Simulation summary

We ran r2SCAN+rVV10 on Mg2ZnTe3 (Cc) and found that its calculated band gap is 2.6 eV.
We ran r2SCAN on HoNiSi (Pnma) and found that its formation energy is -0.9 eV/atom.
As measured, YCuW2O8 (P2/c) has a volume of 12.21 Å³/atom (diffraction). When YCuW2O8 (P2/c) (spin-restricted) is calculated with HSE06, the volume is 12 Å³/atom.
We ran RPA, on RPBE's structures on a (101)-oriented surface of L10 NiZn and found that its adsorption energy of H in the RPA is -0.55 eV, its adsorption energy of CO in the RPA is -1.23 eV and its adsorption energy of H less that of CO in the RPA is 0.69 eV.
When a (211)-oriented surface of La3PI3 (I4_132) is calculated with r2SCAN (remark: perhaps lowered by a distortion), the surface energy is 0.5 J/m2.
When a (001)-oriented surface of distrontium iridium tetroxide (Sr2IrO4) (I4/mmm) is calculated with r2SCAN, the surface energy is 0.8 J/m2.
When Ba16Co15VO48 (P-1) is calculated with r2SCAN+U, the volume is 13 Å³/atom.
We ran r2SCAN on TaRu2 (Pnma) and found that its volume is 15 Å³/atom.